DFT results

r²SCAN gives Cd2OSe (No. 36) (temperature: 300 K) a lattice thermal conductivity κ_L of an individual 100 nm crystallite along the a axis of 1.9 W m-1 K-1, a grain-interior phonon thermal conductivity parallel to b at 100 nm grain size of 0.99 W m-1 K-1 and a κ_L ∥ c (within one 100 nm grain) of 1.2 W m-1 K-1. r2SCAN+rVV10 and PBEsol gives RbGdSe2 (No. 166) a high-frequency dielectric constant of 5.81, a lattice contribution to the static dielectric constant of 6.30, a RI of 2.41, a birefringence magnitude of 0.375, a R (below E_g) of 0.171 and an electronic polarizability volume of 18.1 Å³ per formula unit. r²SCAN predicts that Sc4As3Te (No. 65) has a mean onsite force constant of the scandium atoms of 105 N/m, a mean onsite force constant of the arsenic atoms of 131 N/m and a mean onsite force constant of the tellurium atoms of 134 N/m. HSE06 gives scheelite-type NaIO4 (I41/a) a high-frequency dielectric constant of 2.84, a RI of 1.69, a birefringence magnitude of 0.038, a R (below E_g) of 0.065 and an electronic polarizability volume of 7.60 Å³ per formula unit. Measurements on it find a refractive index of 1.743 (powder, at 589 nm, along c, grain immersion in white light). r²SCAN gives ScGeNbO6 (No. 102) (temperature: 600 K) a lattice thermal conductivity κ_L of an individual 100 nm crystallite along the a axis of 4.2 W m-1 K-1, a grain-interior phonon thermal conductivity parallel to b at 100 nm grain size of 4.2 W m-1 K-1 and a κ_L ∥ c (within one 100 nm grain) of 3.9 W m-1 K-1. r²SCAN predicts that orthorhombic caesium sulphate (remark: without LO-TO splitting) has a highest optical phonon frequency at Γ of 1134 1/cm. r²SCAN gives Zn2AlAsO6 (No. 15) (temperature: 600 K) a lattice thermal conductivity κ_L of an individual 100 nm crystallite along the a axis of 2.6 W m-1 K-1, a grain-interior phonon thermal conductivity parallel to b at 100 nm grain size of 3.7 W m-1 K-1 and a κ_L ∥ c (within one 100 nm grain) of 4.7 W m-1 K-1. r²SCAN predicts that the O(1s) photoemission peak of Bi2(SeO3)2(SeO4) (No. 15) (reference: IrO2, in space group 136) has an E_B referred to the valence-band maximum (VBM) of 528.89 eV, a core-level shift of -1.11 eV, a core-level shift in the initial-state approximation of -2.67 eV and a final-state contribution to the CLS of 1.57 eV. r²SCAN predicts that PrP5 (praseodymium pentaphosphide) (No. 11) (temperature: 300 K) has a 50% quantile of the κ_L-weighted phonon frequency distribution of 53 1/cm and a 90% quantile of the κ_L-weighted phonon frequency distribution of 136 1/cm. r²SCAN predicts that ordered Sr0.5Ca0.5FeAsF (No. 99) has a lattice vibrational free energy at 50 K of 35 meV atom⁻¹, a lattice vibrational free energy at 100 K of 32 meV atom⁻¹, a lattice vibrational free energy at 200 K of 16 meV atom⁻¹, a lattice vibrational free energy at 298 K of -10 meV atom⁻¹, a lattice vibrational free energy at 600 K of -133 meV atom⁻¹ and a lattice vibrational free energy at 1000 K of -356 meV atom⁻¹. r²SCAN gives BaGa2O4 (Cc) (at 600 K) a lattice thermal conductivity κ_L of an individual 100 nm crystallite along the a axis of 1.2 W m-1 K-1, a grain-interior phonon thermal conductivity parallel to b at 100 nm grain size of 0.92 W m-1 K-1 and a κ_L ∥ c (within one 100 nm grain) of 1.4 W m-1 K-1. r²SCAN predicts that half-Heusler VCoSn (No. 216) has a vanadium phonon band centre of 227 1/cm, a cobalt phonon band centre of 236 1/cm and a tin phonon band centre of 160 1/cm. r²SCAN predicts that Ag3In(PO4)2 (No. 12) (remark: has imaginary modes; without LO-TO splitting) has a highest optical phonon frequency at Γ of 1086 1/cm. r²SCAN gives defect-spinel aluminium sulphide a frequency of the highest phonon mode of 508 1/cm, a highest zone-centre LO frequency of 508 1/cm, an average phonon frequency of 279 1/cm, a Debye temperature from the first moment of the phonon density of states of 535 K, a maximum phonon gap of 0 1/cm and a vibrational zero-point energy of 51.9 meV atom⁻¹. r²SCAN gives schiavinatoite (NbBO4) (temperature: 300 K) a lattice thermal conductivity of 38 W m-1 K-1, a κ_L (isotopically pure) of 39 W m-1 K-1, a lattice thermal conductivity κ_L for 100 nm grains of 19 W m-1 K-1, a thermal diffusivity of the lattice of 14 mm²/s, an isochoric heat capacity Cv of 2.79 MJ/(m³ K) and a specific-heat-weighted anharmonic phonon linewidth in percent of frequency of 0.65. r²SCAN predicts that PbBPO5 (P3121) has an average electronic dielectric constant of 3.44. r²SCAN predicts that Sr6Ta2O11 (No. 1) (remark: signs depend on the cell's orientation) has a r13 of 0.21 pm/V, a r52 of 0.21 pm/V, a r12 of -0.16 pm/V, a r41 of -0.13 pm/V, a r43 of 0.12 pm/V and a r51 of 0.08 pm/V. r2SCAN+U gives Bi2FeAlO6 (R3) (at 300 K) a lattice thermal conductivity κ_L of an individual 100 nm crystallite along the a axis of 2.4 W m-1 K-1, a grain-interior phonon thermal conductivity parallel to b at 100 nm grain size of 2.4 W m-1 K-1 and a κ_L ∥ c (within one 100 nm grain) of 2.1 W m-1 K-1. r2SCAN+rVV10 predicts that Gd2GeI2 (No. 164) (temperature: 300 K) has a 50% quantile of the κ_L-weighted phonon frequency distribution of 44 1/cm and a 90% quantile of the κ_L-weighted phonon frequency distribution of 102 1/cm. HSE06 + SOC predicts that Ag2MgSnTe4 (I-42m) has a Seebeck coefficient S_a of the undoped material at 600 K of -303 μV K⁻¹, a Seebeck coefficient S_a of the undoped material at 900 K of -175 μV K⁻¹, a Seebeck coefficient along c at zero doping and T = 600 K of -274 μV K⁻¹ and a Seebeck coefficient along c at zero doping and T = 900 K of -81 μV K⁻¹. r2SCAN+U gives Ba2CrNbO6 (No. 194) a thermal pressure coefficient along the a axis at 300 K of 4.2 MPa/K, a compressive thermal stress along b per unit temperature rise in a fixed cell at 300 K of 4.2 MPa/K and a compressive thermal stress along c per unit temperature rise in a fixed cell at 300 K of 3.9 MPa/K. r²SCAN gives Mg2ScNbO6 (No. 146) (temperature: 600 K) an a-axis phonon thermal conductivity κ_ph of 4.4 W m-1 K-1, a LTC along the b-axis of 4.4 W m-1 K-1 and a c-axis phonon thermal conductivity k_ph of 4.3 W m-1 K-1. r2SCAN + SOC gives electron carriers in BaScSe2F (No. 123) an absolute Seebeck coefficient S(T = 300 K) at doping level N = 1e+18 cm⁻³ of -419 μV K⁻¹, an absolute Seebeck coefficient S(T = 300 K) at doping level N = 1e+19 cm⁻³ of -228 μV K⁻¹, an absolute Seebeck coefficient S(T = 300 K) at doping level N = 1e+20 cm⁻³ of -80 μV K⁻¹ and an absolute Seebeck coefficient S(T = 300 K) at doping level N = 1e+21 cm⁻³ of -24 μV K⁻¹. r²SCAN gives beta-osmium tetraphosphide a cohesive energy per atom with spin-orbit coupling (SOC) of 4.72 eV per atom.